inverse Heusler Fe₂NiSi
functional: r2SCAN
largest atomic moment: 2.90 μB
magnetisation: 1.42 T
size of the spin polarisation at Fermi level: 20 %
expt.: saturation moment per atom = 1.025 μB (inverse Heusler, Hg2CuTi type, SQUID magnetometry)

CuInSi₄P₄ (space group P1), (11̄0) surface plane
functional: r2SCAN
remark: may be polar
surface energy: 1.09 J/m2

WFeGe (space group F-43m)
functional: HSE06
theoretical least direct gap: 1.79 eV

ScTaIr₂SnTe (space group P4̄m2)
functional: r2SCAN
formation energy: -0.80 eV/atom

LaAuO₂ (space group R3̄m)
functional: HSE06
theoretical least direct gap: 3.84 eV
theoretical band gap with spin-orbit coupling: 3.46 eV
density: 7.90 g/cm³
energy above competing phases: 26 meV/atom

Sr2BeAs2 (space group Ibam), (100) surface
functional: r²SCAN+rVV10
surface energy: 0.70 J/m2

kesterite Cu2ZnSiS4 (space group I-4), neutral Zn vacancy, Zn-rich
functional: r2SCAN
formation energy: 2.40 eV

Cs₁₅NaCa₁₆I₁₆Br₃₂ (space group Fmm2)
functional: r²SCAN0
net magnetic moment: 0.00 μB/atom

KTl₃Cr₂V₂Cl₁₀F₂ (space group P1), (102̄) surface plane
functional: r2SCAN
remark: perhaps lowered by a distortion
surface energy: 0.50 J/m2

Ni5Co3O8 (space group Im-3m)
functional: r²SCAN+U
shear modulus: 96 GPa
Young's modulus: 249 GPa

AgAl₃As₂Te₂ (space group P4̄m2)
functional: r²SCAN+rVV10
density: 4.69 g/cm³
energy above competing phases: 32 meV/atom
cohesive energy: 3.66 eV/atom

La₂NiO₄ (space group P4₂/ncm), (113) surface plane
functional: r2SCAN
ionization energy: 4.15 eV

Ni₅SnSi (space group P4/mmm)
functional: r2SCAN
bulk modulus: 188 GPa

Y3ScS6 (space group P21/m)
functional: r²SCAN+rVV10
density: 4.08 g/cm³
energy above competing phases: 26 meV/atom
cohesive energy: 5.93 eV/atom

Be4CdPo4Te (space group I-4), interstitial H
functional: the study of a defect (r²SCAN, against HSE06's band edges)
defect's formation energy in mid-gap, under the growth that favours it: 1.25 eV

LiGdAg₃Ir₃(SO₄)₈ (space group P1̄)
functional: r2SCAN
formation energy: -1.34 eV/atom

Sc4C2SBr (space group R-3m)
functional: r2SCAN
density: 4.06 g/cm³
energy above competing phases: -17 meV/atom
cohesive energy: 5.84 eV/atom
states at Fermi level: 0.23 per eV per atom

Sr₂CoSb₂ (space group I4̄2d)
functional: r²SCAN+rVV10
theoretical band gap: 0.71 eV

CsTa3S6 (space group P63/mcm)
functional: r2SCAN
bulk modulus: 43 GPa

KLuCu3Ni3(P2O7)4 (space group P2)
functional: r²SCAN+U
volume: 11.2 Å³/atom

CuCd₂Zn₄AlS₈ (space group P4̄2m)
functional: r2SCAN
net magnetic moment: 0.00 μB/atom

AgHF₂ (space group Amm2)
functional: r2SCAN
theoretical band gap: 1.93 eV

Ti₄Ni₅Sb₅ (space group I4̄), (101) surface plane, spin-restricted
functional: r2SCAN
surface energy: 1.52 J/m2

Co₃PtN (space group Pm3̄m)
functional: r2SCAN
largest atomic moment: 1.70 μB
magnetisation: 1.20 T
size of the spin polarisation at Fermi level: 84 %
lead of parallel spins over the best other order: 81 meV per magnetic atom